Calculations on CuV7 [Im-3m, #229] with r²SCAN yield a density of states within about 0.2 eV of the Fermi level of 1.300 states/eV per atom.

Calculations on Ca3GeO [Imma, #74] with GGA-PBEsol yield a volume of 20.4 Å³ per atom. As measured, Ca3GeO (Pm-3m) has a volume of 21.14 Å³/atom (diffraction).

Calculations on Ga2Ni5Fe [I4/mmm, #139] with r²SCAN yield a net moment of 0.54 μB per atom.

Calculations on AuBaO2 [P63/mmc, #194] (+1.12% shear strain between [0001] and [11-20]) with HSE (remark: without LO-TO splitting) yield a top optical phonon of 705 cm⁻¹.